With PBEsol+D3, we obtain for ordered InAs0.4Sb0.6(010) (Imm2) (11.2 Å slab) an electron affinity of 4.18 eV.
Calculations on a neutral Y vacancy (next to 2 B and 4 Se) in Y5BSe4 (I4/m) (40-atom cell, from the pure elements) with PET-MAD-S 1.6 (machine-learned potential) yield a defect formation energy of 2.82 eV.
Calculations on a neutral S vacancy (site 1 of 3) in Mg2Cd2S3Se (R3m) (32-atom cell) with HSE yield a calculated widest gap near the Fermi level of 2.205 eV and a calculated gap between filled and empty levels of 2.205 eV.
Calculations on the lutetium copper lead selenide LuCuPbSe3 (Cmcm) with GGA-PBEsol yield a lattice constant a of 3.959 Å, a lattice constant b of 13.36 Å, a lattice constant c of 10.26 Å, a density of 8.358 g/cm³, a mean distance to the nearest neighbour of 2.602 Å and a mean distance from Pb to its 6 nearest neighbours of 3.098 Å. When LuCuPbSe3 (orthorhombic) is measured, the density is 8.09 g/cm³ (calculated from X-ray cell).
Calculations on the nickel aluminum arsenide Ni5AlAs (P4/mmm) with HSE yield a calculated band gap of 0.00 eV.
With GGA-PBEsol, we obtain for Zr6C2O (Pnnm) a density of states within about 0.4 eV of the Fermi level of 0.770 states/eV per atom, a shear modulus (Hill average) of 67.20 GPa, a Young's modulus (Hill average) of 176.1 GPa, a Poisson's ratio (Hill average) of 0.310, a longitudinal speed of sound in a polycrystal of 6.043 km/s and a transverse speed of sound in a polycrystal of 3.171 km/s.
With r²SCAN, we obtain for intermetallic Ag2Zn8Ga (C2/m) a shortest distance between two atoms of 2.588 Å.
Calculations on intermetallic NbW2(100) (Cmmm) (9.5 Å slab) with r2SCAN+SOC yield a density of states within about 0.2 eV of the Fermi level of 0.798 states/eV per atom.
Calculations on MgGeSbAs (I2_12_12_1) with PET-OMAD-S (machine-learned potential) yield a bulk modulus of 46 GPa.
With PET-OMat-S (machine-learned potential), we obtain for the Tl_In defect (site 1 of 2) in indium gallium aluminum antimonide In3GaAl2Sb6 (P2) (1-in-6 replacement) a substitution energy of 0.52 eV.
Calculations on intermetallic Mg4ScRh5 (P4/mmm) with GGA-PBEsol yield a density of states within about 0.4 eV of the Fermi level of 0.588 states/eV per atom.
Calculations on the P_S defect (4-fold site) in NaAsS2 (Cc) (1-in-16 replacement) with r²SCAN yield a net spin moment of the cell of 1 μB and a largest spin moment on one atom of 0.273 μB.
With HSE, we obtain for Se substituting for O (3-fold site) in RbH3O2 (Cc) (1 in 12) a substitution energy of 1.88 eV.
Calculations on Mg substituting for Sc (site 2 of 2) in ScAl2N3 (Cm) (1 in 6) with GGA-PBEsol yield a net spin moment of the cell of 0.997 μB and a largest spin moment on one atom of 0.155 μB.
Calculations on Sb substituting for Bi (5-fold site) in BaRhPdBi2 (P-1) (1 in 12) with OFR2 yield a density of states within about 0.4 eV of the Fermi level of 0.607 states/eV per atom.
Calculations on the lithium manganese oxide LiMnO4 (Cmcm) with r²SCAN yield a lattice constant a of 5.465 Å, a lattice constant b of 8.282 Å and a lattice constant c of 6.302 Å. As measured, it has a = 5.514, b = 8.398, c = 6.359 Å (diffraction, on the paper's own axes).
With r²SCAN, we obtain for the neutral Vac_In defect in ordered InP0.5As0.5 (P3m1) (36-atom supercell) a density of states within about 0.4 eV of the Fermi level of 0.394 states/eV per atom.
Calculations on ordered WGe0.5Si1.5 (Immm) with SevenNet-l3i5 (machine-learned potential) yield a bulk modulus of 220 GPa.
Calculations on ordered BaSn0.5Ge0.5 (Amm2) with DFT-LDA yield a volume of 33.9 Å³/atom.
With HSE, we obtain for the (010) surface of Ga2AlAsSe3 (Cm) (3.9 Å film) a calculated band gap of 3.45 eV.
Calculations on Ba2SiSe3S2 (Cm) with MACE-MPA-0 (machine-learned potential) yield a shear modulus (Hill average) of 8.91 GPa, a Young's modulus (Hill average) of 23.73 GPa, a highest zone-centre vibration of the computed cell of 482.1 cm⁻¹, a Poisson's ratio (Hill average) of 0.332, a longitudinal speed of sound in a polycrystal of 2.927 km/s and a transverse speed of sound in a polycrystal of 1.467 km/s.
Calculations on Sr2AuAl (R3m) with GGA-PBEsol yield a volume of 34.3 Å³/atom.
Calculations on a (001)-oriented surface of lead cadmium telluride Pb2CdTe3 (Immm) (13.2 Å slab) with HISS yield a calculated band gap of 1.16 eV.
Calculations on ε-Ti2N (P42/mnm) with r²SCAN yield a lattice constant a of 4.943 Å, a lattice constant c of 3.028 Å, a density of 4.927 g/cm³, a mean distance to the nearest neighbour of 2.075 Å and a shortest distance between two atoms of 2.075 Å. In the lab, it shows a = 4.943, c = 3.036 Å (anti-rutile type, 298 K) and a density of 4.91 g/cm³ (X-ray density).
Calculations on intermetallic Pt2AuSn4(0001) (R-3m) (9.2 Å slab) with r²SCAN yield a density of states within about 0.2 eV of the Fermi level of 0.593 states/eV per atom.
With rSCAN, we obtain for the neutral Sn_Ge defect (site 1 of 3) in ordered Sn0.5Ge0.5 (P-6m2) (36-atom host supercell, Ge-rich regime) (remark: doubtful: it includes the strain energy of another functional's geometry) a defect formation energy of -0.01 eV.
Calculations on a film, in (101) orientation, of barium cobalt silicide BaCo2Si2 (thickness ≈ 11 Å, indices referred to the ordered cell) with r²SCAN yield a density of states within about 0.2 eV of the Fermi level of 0.474 states/eV per atom.
Calculations on the cesium potassium osmium oxide Cs2K2OsO4 (C2/m) with HSE yield a calculated gap between filled and empty levels of 1.979 eV and a largest spin moment on one atom of 1.001 μB.
With r²SCAN, we obtain for the neutral Pt_Fe defect (next to 6 Co and 6 Fe) in intermetallic Fe2Co2Pt (R3m) (35-atom supercell) a mean outward shift of the defect site's first shell of neighbours of 0.053 Å and a largest shift of a host atom of 0.145 Å.
With HSEsol, we obtain for the (010) surface of CoIn2 (Fddd) (4.7 Å film) a net moment of 0.55 μB/atom.
With r²SCAN, we obtain for the Sb_Rh defect in calcium cobalt rhodium oxide Ca3CoRhO6 (R-3c) (1-in-4 replacement) (remark: doubtful: the run may have ended in a false, metastable or unconverged electronic or spin state) a density of states within about 0.4 eV of the Fermi level of 0.351 states/eV per atom and a spin polarisation near the Fermi level of -82.22 %.
Calculations on a sheet of IrNi3Se8 (P-3m1) (3 layers) with r2SCAN+D3(BJ) yield a cleavage energy of 0.66 J/m2.